Computed values

* B2O2NH [C2]: HSE06 calculated smallest direct gap 6.29 eV, ρ 1.77 g/cm³, signed distance to the hull of all other phases (positive above) 51 meV atom⁻¹
* BiOF [#157]: HSE06 calculated smallest direct gap 2.60 eV; vs lab value: BiOF (P4/nmm): band gap = 3.6 eV (approximate value)
* LuYF6 [#2]: HSE06 calculated smallest direct gap 10.66 eV
* Sr(IO3)2 [R-3]: HSE06+D3 calculated smallest direct gap 5.87 eV, ρ 4.93 g/cm³; vs lab value: Sr(IO3)2 (P-1): density = 5.045 g/cm³ (288 K)
* double perovskite Ba2MnMoO6 [Fm-3m]: r2SCAN calculated smallest direct gap 0.87 eV
* K2HfI6 [#225]: HSE06 calculated smallest direct gap 2.91 eV
* MgH(BH4) [#22]: HSE06 calculated smallest direct gap 5.97 eV
* NaGaTe2 [#140]: HSE06 calculated smallest direct gap 1.09 eV
* Gd2O2Te [I4/mmm]: HSE06 calculated smallest direct gap 3.00 eV
* TiSnS3 [#11]: HSE06 calculated smallest direct gap 1.18 eV
* HfICl [Pnma]: HSEsol calculated smallest direct gap 1.28 eV, ρ 6.91 g/cm³, signed distance to the hull of all other phases (positive above) 85 meV atom⁻¹
* Sc2O2S [P63/mmc]: HSE06 calculated smallest direct gap 3.78 eV
* IrO(OH) [#31]: HSE06 calculated smallest direct gap 3.46 eV
* Sb2Te2Se [#160]: HSE06 calculated smallest direct gap 0.30 eV; vs lab value: Sb2Te2Se (alloy, R-3m): band gap = 0.24 eV (300 K, infrared transmission)
* OsSb2Te [#2]: HSE06 calculated smallest direct gap 0.76 eV
* SrCr2O4 [Pmmn]: r2SCAN+U calculated smallest direct gap 3.25 eV